Calculated properties

HSE06@PBE predicts that t-HfO2 (+2% uniaxial deformation along [001]) has a computed smallest direct gap of 6.586 eV. When unstrained HfO2 (monoclinic, P21/c) is measured, the smallest direct gap is 5.61 eV (powder, 300 K, diffuse reflectance).

HSE06 hybrid DFT gives chalcopyrite AgInSe2 (I-42d) a computed smallest direct gap of 0.933 eV. Experimentally, AgInSe2 (I-42d) has a band gap of 1.24 eV (chalcopyrite).

HSE06@PBE predicts that Mg3Zn3SSe5 (Cm) (+2.25% biaxial strain in the (001) plane, other dimensions held) has a computed smallest direct gap of 2.446 eV.

HSE06 hybrid DFT gives gamma-CuI a computed smallest direct gap of 2.062 eV. Experimentally, it has a band gap of 3.1 eV (zincblende).